Calculated properties

compound & space group & system & theory & remark & result & observed \\
\hline
NbWS4 & P-6m2 & - & vdW-DF-C09 & - & computed band gap 0.0 eV & - \\
In3GaSe2S2 & R3m & (0001) biaxial strain, ε = -1.5% & PBE+D3(BJ) & - & conduction-band effective mass 0.13 m₀ & - \\
NiAl & R-3m & - & MACE-MPA-0 (machine-learned potential) & - & formation energy from the elements -0.2 eV/atom & NiAl (Pm-3m): formation enthalpy = -118 kJ/mol \\
ordered Ga0.5Al0.5Sb & P-4m2 & - & DFT (PBE) & - & cell parameter a 4.401 angstrom; length of lattice vector c 6.221 angstrom; ρ_calc 4.688 g/cm³; mean nearest-neighbour distance 2.694 angstrom & - \\
Ga7Te10 & R32 & uniaxially strained by +1.2% along [1-100] & DFT (PBEsol) & - & strain energy per atom 0.351 meV/atom; tension-positive uniaxial stress 0.384 GPa & - \\
ZnCdSc4Se8 & C2 & in the ZnCdIn4Se8 lattice & DFT (PBEsol) & - & computed band gap 1.8 eV & - \\
Rb2TaNbO6 & P4/mmm & - & DFT (PBE) & - & cell parameter a 4.069 angstrom; length of lattice vector c 8.139 angstrom; ρ_calc 6.663 g/cm³; mean nearest-neighbour distance 2.202 angstrom; smallest first-neighbour distance of rubidium 2.871 angstrom; first-shell Rb bond distance (max.) 2.884 angstrom & - \\
Ti2PtPdSi4 & Pm & - & MACE-MPA-0 (machine-learned potential) & doubtful: it relaxed to a cell whose proportions differ from the given one's by over 8% & incompressibility 110 GPa & - \\
AlB2N3 & Fmm2 & - & r2SCAN+rVV10 & - & computed band gap 2.6 eV & - \\
ordered Sn0.5Si0.5O2 & Cc & uniaxially strained by +1.2% along [010] & DFT (PBEsol) & - & strain energy per atom 0.029 meV/atom; tension-positive uniaxial stress 0.443 GPa & - \\
orthorhombic tridymite (SiO2) & C2221 & uniaxially strained by +3% along [010] & DFT (PBEsol) & - & mean atomic volume 16 A^3/atom & unstrained SiO2 (C2221): volume = 15.08 Å³/atom (diffraction) \\
LiV2O5 & Pnma & - & optB88-vdW & - & computed band gap 0.2 eV & - \\
Sb3GaSe2Te4 & - & sheet & DFT (PBEsol) & - & computed band gap 0.6 eV & - \\
LaAgO2 & P63/mmc & - & HSE06@PBE & - & computed band gap 4.2 eV & - \\
Eu2SnO4 & P42/ncm & - & PBE+U & - & cell parameter a 5.890 angstrom; length of lattice vector c 12.45 angstrom & - \\
BN & Fmm2 & +1.5% biaxial strain in the (010) plane & mBJ & - & computed band gap 5.0 eV & unstrained BN (phase not stated): band gap = 6.4 eV (300 K, indirect) \\